crystal & space group & case & method & remark & result & observed \\
\hline
RhGa3 & P42/mnm & - & OFR2 & - & enthalpy of formation -0.40 eV/atom & formation enthalpy = -179.6 kJ/mol (powder, high-temperature direct synthesis calorimetry) \\
NbCuCs$_{2}$Se$_{4}$ & Fddd & - & B3LYP & - & lattice constant a 5.928 Å; cell parameter along the b axis 15.289 Å; c-axis lattice parameter 26.753 Å & a = 5.804, b = 14.486, c = 25.418 Å (293 K, diffraction, on the paper's own axes) \\
NbI$_{5}$ & P$\bar{1}$ & - & DFT (PBEsol) & - & volume 37.2 Å^3/atom & volume = 37.95 Å³/atom (diffraction) \\
CdSiP$_{2}$ & I$\bar{4}$2d & geometry: r2SCAN & AFQMC & in a supercell of 8 atoms, carried to the infinite crystal by the RPA & volume 21.0 Å^3/atom & - \\
Tl$_{2}$TeI$_{6}$ & P2$_{1}$/c & - & optB86b-vdW & - & volume 40.0 Å^3/atom & volume = 40.12 Å³/atom (diffraction) \\
full-Heusler GaHfPd$_{2}$ & - & - & PBE0 & - & lattice constant a 6.385 Å & - \\
BiAgCs$_{2}$Cl$_{6}$ double perovskite & - & - & r²SCAN+rVV10 & - & elastic stiffness coefficient c$_{33}$ 54.1 GPa; elastic stiffness coefficient c$_{44}$ 9.3 GPa; elastic stiffness coefficient c$_{66}$ 9.3 GPa & C44 = 8.55 GPa (single crystal, 293 K, Brillouin light scattering) \\
Sr2Co2O5 & Ima2 & - & DFT (PBEsol) & - & net magnetic moment μ 0.05 μ_B/atom & - \\
LiV3O8 & P21/m & - & B3LYP & without LO-TO splitting & top zone-centre optical mode 1088 cm⁻¹ & - \\
Ni$_{5}$Pr & P6/mmm & - & rVV10 & - & v$_{L}$ 5.18 km/s; transverse speed of sound 2.72 km/s; Debye temperature θ$_{D}$ 371 K & Debye temperature = 334 K (calorimetric) \\
HoAu3 & Pmmn & - & vdW-DF2 & - & enthalpy of formation -0.80 eV/atom & - \\
B3 AlAs & - & - & PET-OMATPES (a learned potential that was trained on r²SCAN), at its own relaxed structure and not DFT's & - & enthalpy of formation -0.62 eV/atom & formation enthalpy = -116.32 kJ/mol (298.15 K) \\